We ran HSE06 on BaTe₂O₆ [P2₁/m] and found that its computed largest spacing between adjacent energy levels near the Fermi level is 3.330 eV and its computed energy gap between occupied and unoccupied states is 3.330 eV.
We ran PBEsol on ilmenite-type LiNbO3 [R-3] and found that its computed largest spacing between adjacent energy levels near the Fermi level is 3.981 eV and its computed energy gap between occupied and unoccupied states is 3.981 eV. As measured, LiNbO3 (R3c) has an optical gap of 3.83 eV (optical absorption).
We ran HSE06@PBE on neutral Nᵢ in RbC₂N₃ [Pbcm] (24-atom cell) and found that its computed largest spacing between adjacent energy levels near the Fermi level is 2.987 eV, its computed energy gap between occupied and unoccupied states is 2.110 eV, its total spin magnetic moment of the cell is 1 Bohr magnetons and its largest single-site spin moment (m_max) is 0.132 Bohr magnetons.
We ran PBEsol on stishovite (SiO2) [P42/mnm] (under +1.5% of biaxial strain in the (001) plane) and found that its computed largest spacing between adjacent energy levels near the Fermi level is 5.078 eV and its computed energy gap between occupied and unoccupied states is 5.078 eV. In the lab, unstrained SiO2 (P42/mnm) shows an optical gap of 8.75 eV (single crystal, 290 K, optical absorption threshold).
We ran r2SCAN on GeSiO4 [P-421m] and found that its computed largest spacing between adjacent energy levels near the Fermi level is 3.889 eV and its computed energy gap between occupied and unoccupied states is 3.889 eV.
We ran HSE06 on neutral Vac_Si (site 1 of 2) in kyanite (Al₂SiO₅) (32-atom cell) and found that its computed largest spacing between adjacent energy levels near the Fermi level is 3.609 eV, its computed energy gap between occupied and unoccupied states is 2.736 eV, its total spin magnetic moment of the cell is 4 Bohr magnetons and its largest single-site spin moment (m_max) is 0.747 Bohr magnetons. As measured, undoped Al2SiO5 (kyanite, P-1) has a band gap of 9.4 eV (300 K, normal-incidence specular reflectance).
When neutral Sb_As in ordered AlSb₀.₅As₀.₅ [P4̄m2] (32-atom cell) is calculated with HSE06@PBE, the computed largest spacing between adjacent energy levels near the Fermi level is 1.365 eV and the computed energy gap between occupied and unoccupied states is 1.365 eV.
We ran PBE0@PBE on wurtzite GaAs [P63mc] (under -1.2% of biaxial strain in the (0001) plane) and found that its computed largest spacing between adjacent energy levels near the Fermi level is 1.817 eV and its computed energy gap between occupied and unoccupied states is 1.817 eV. Measurements on unstrained GaAs (F-43m) find a band gap of 1.43 eV (bulk).
When ordered Zr₀.₇₅Ti₀.₂₅O₂ [I4̄2m] is calculated with PBE0, the computed largest spacing between adjacent energy levels near the Fermi level is 5.860 eV and the computed energy gap between occupied and unoccupied states is 5.860 eV.
We ran HSE06@PBE on neutral Bᵢ in BN [P6̄m2] (48-atom cell) (remark: doubtful) and found that its computed largest spacing between adjacent energy levels near the Fermi level is 1.792 eV. Measurements on undoped BN (P-6m2) find an optical gap of 6.04 eV (deep-UV cryogenic micro-photoluminescence of the exciton).
When neutral La_Y in LaYAl₂O₆ [R32] (40-atom cell) is calculated with LAK, the computed largest spacing between adjacent energy levels near the Fermi level is 5.168 eV and the computed energy gap between occupied and unoccupied states is 5.168 eV.
We ran r2SCAN on a neutral O vacancy (site 8 of 8) in Ga2NbSbO8 [Cm] (36-atom cell) and found that its computed largest spacing between adjacent energy levels near the Fermi level is 1.801 eV and its computed energy gap between occupied and unoccupied states is 1.412 eV.